At the r2SCAN+rVV10 level, GaNi3 [P63/mmc, No. 194] shows a largest atom-resolved magnetic moment of 0.32 Bohr magnetons, a saturation magnetization of 0.22 T, an abs(P(E_F)) of 67 % and an energy of the lowest non-ferromagnetic order relative to the ferromagnetic state of 13 meV per magnetic atom. Experiment gives GaNi3 (Pm-3m) a saturation moment per atom of 0.122 μB (doped with 1 at.% Fe; printed per Fe atom, magnetization).

According to r2SCAN+U, Cl2CrK [I4/mcm, No. 140] has a largest atom-resolved magnetic moment of 4.07 Bohr magnetons, a saturation magnetization of 0.00 T and an energy of the lowest non-ferromagnetic order relative to the ferromagnetic state of -65.2 meV per magnetic atom.

According to PBE, Mn2Co2C [P4/mmm] has a largest atom-resolved magnetic moment of 3.59 Bohr magnetons, a saturation magnetization of 0.56 T, an abs(P(E_F)) of 9 % and an energy of the lowest non-ferromagnetic order relative to the ferromagnetic state of -140 meV per magnetic atom.

According to r2SCAN, Ni5Pd2Y12 [Imm2, No. 44] has a largest atom-resolved magnetic moment of 0.10 Bohr magnetons, a saturation magnetization of 0.09 T, an abs(P(E_F)) of 4 % and an energy of the lowest non-ferromagnetic order relative to the ferromagnetic state of 4.2 meV per magnetic atom.

According to r2SCAN+U, MnO2 [C2/m, No. 12] (remark: the magnetic order is undecided) has a largest atom-resolved magnetic moment of 2.71 Bohr magnetons, a saturation magnetization of 0.58 T and an energy of the lowest non-ferromagnetic order relative to the ferromagnetic state of -3 meV per magnetic atom. When MnO2 (rutile, P42/mnm) is measured, the ordered moment is 2.34 μB (for Mn, neutron scattering).

At the r2SCAN level, MnNi2Cu [P4/mmm] shows a largest atom-resolved magnetic moment of 3.64 Bohr magnetons, a saturation magnetization of 1.22 T, an abs(P(E_F)) of 53 % and an energy of the lowest non-ferromagnetic order relative to the ferromagnetic state of 50.4 meV per magnetic atom.

According to r2SCAN, LiMnNiSi [P4/nmm, No. 129] has a largest atom-resolved magnetic moment of 3.54 Bohr magnetons, a saturation magnetization of 0.00 T, an abs(P(E_F)) of 0.0 % and an energy of the lowest non-ferromagnetic order relative to the ferromagnetic state of -120 meV per magnetic atom.

According to PBE, CrTiV2 [F-43m, No. 216] has a largest atom-resolved magnetic moment of 0.59 Bohr magnetons, a saturation magnetization of 0.00 T, an abs(P(E_F)) of 0.0 % and an energy of the lowest non-ferromagnetic order relative to the ferromagnetic state of -3 meV per magnetic atom.

According to r2SCAN+U, Cl7Co2Fe [P1, No. 1] has a largest atom-resolved magnetic moment of 4.02 Bohr magnetons, a saturation magnetization of 0.00 T and an energy of the lowest non-ferromagnetic order relative to the ferromagnetic state of -2 meV per magnetic atom.

At the r2SCAN level, GeThV [P4/nmm, No. 129] shows a largest atom-resolved magnetic moment of 1.64 Bohr magnetons, a saturation magnetization of 0.00 T, an abs(P(E_F)) of 0.0 % and an energy of the lowest non-ferromagnetic order relative to the ferromagnetic state of -78 meV per magnetic atom.

At the r2SCAN level, Fe11Ga5Mn4 [P4/mmm, No. 123] shows a largest atom-resolved magnetic moment of 3.16 Bohr magnetons, a saturation magnetization of 1.86 T, an abs(P(E_F)) of 66 % and an energy of the lowest non-ferromagnetic order relative to the ferromagnetic state of 10 meV per magnetic atom.

According to r2SCAN+U, AcCoO3 [Imma, No. 74] has a largest atom-resolved magnetic moment of 2.03 Bohr magnetons and an abs(P(E_F)) of 100 %.

At the r2SCAN level, K3Cr4S8 [R3m] (remark: the magnetic order is undecided) shows a largest atom-resolved magnetic moment of 2.77 Bohr magnetons, a saturation magnetization of 0.40 T, an abs(P(E_F)) of 99 % and an energy of the lowest non-ferromagnetic order relative to the ferromagnetic state of 2 meV per magnetic atom.

According to PBE+U, F4Li2Mn [C2/m, No. 12] has a largest atom-resolved magnetic moment of 4.29 Bohr magnetons, a saturation magnetization of 0.00 T and an energy of the lowest non-ferromagnetic order relative to the ferromagnetic state of -7 meV per magnetic atom.

At the r2SCAN level, CoFe6Ga [P4/mmm, No. 123] shows a largest atom-resolved magnetic moment of 2.85 Bohr magnetons, a saturation magnetization of 2.18 T, an abs(P(E_F)) of 12 % and an energy of the lowest non-ferromagnetic order relative to the ferromagnetic state of 193 meV per magnetic atom.

According to r2SCAN, Ag2Cr3NbS8 [C2, No. 5] (remark: the magnetic order is undecided) has a largest atom-resolved magnetic moment of 2.78 Bohr magnetons, a saturation magnetization of 0.39 T and an energy of the lowest non-ferromagnetic order relative to the ferromagnetic state of 1 meV per magnetic atom.

According to PBE, Heusler Co2GaTa has a largest atom-resolved magnetic moment of 1.03 Bohr magnetons, a saturation magnetization of 0.44 T, an abs(P(E_F)) of 98 % and an energy of the lowest non-ferromagnetic order relative to the ferromagnetic state of 61 meV per magnetic atom.

At the r2SCAN+U level, BaMnO6SrW [F-43m, No. 216] shows a largest atom-resolved magnetic moment of 4.20 Bohr magnetons, a saturation magnetization of 0.00 T and an energy of the lowest non-ferromagnetic order relative to the ferromagnetic state of -11 meV per magnetic atom.

At the r2SCAN level, CFeV [P4/nmm, No. 129] (remark: the magnetic order is undecided) shows a largest atom-resolved magnetic moment of 2.58 Bohr magnetons, a saturation magnetization of 1.09 T, an abs(P(E_F)) of 20 % and an energy of the lowest non-ferromagnetic order relative to the ferromagnetic state of 4 meV per magnetic atom.

According to r2SCAN+U+rVV10, KCrF3 [I4/mcm] has a largest atom-resolved magnetic moment of 3.10 Bohr magnetons, a saturation magnetization of 0.00 T and an energy of the lowest non-ferromagnetic order relative to the ferromagnetic state of -3 meV per magnetic atom. In the lab, KCrF3 (monoclinic perovskite (I112/m), C2/m) shows an ordered moment of 3.34 μB (for Cr, 10 K, neutron powder diffraction).

According to r2SCAN+U, VO2 [C2/m] has a largest atom-resolved magnetic moment of 0.99 Bohr magnetons, a saturation magnetization of 0.40 T, an abs(P(E_F)) of 100 % and an energy of the lowest non-ferromagnetic order relative to the ferromagnetic state of 40 meV per magnetic atom.

According to r2SCAN+U, CdNi2F9 [P1] has a largest atom-resolved magnetic moment of 0.92 Bohr magnetons, a saturation magnetization of 0.08 T and an energy of the lowest non-ferromagnetic order relative to the ferromagnetic state of 1 meV per magnetic atom.

At the r2SCAN+rVV10 level, MgCrV2O6 [R3] shows a largest atom-resolved magnetic moment of 2.36 Bohr magnetons, a saturation magnetization of 0.00 T and an energy of the lowest non-ferromagnetic order relative to the ferromagnetic state of -11 meV per magnetic atom.

According to r2SCAN+U, Fe5(PO4)3(OH) [P21] (remark: the magnetic order is undecided) has a largest atom-resolved magnetic moment of 3.51 Bohr magnetons, a saturation magnetization of 0.20 T and an energy of the lowest non-ferromagnetic order relative to the ferromagnetic state of -6 meV per magnetic atom.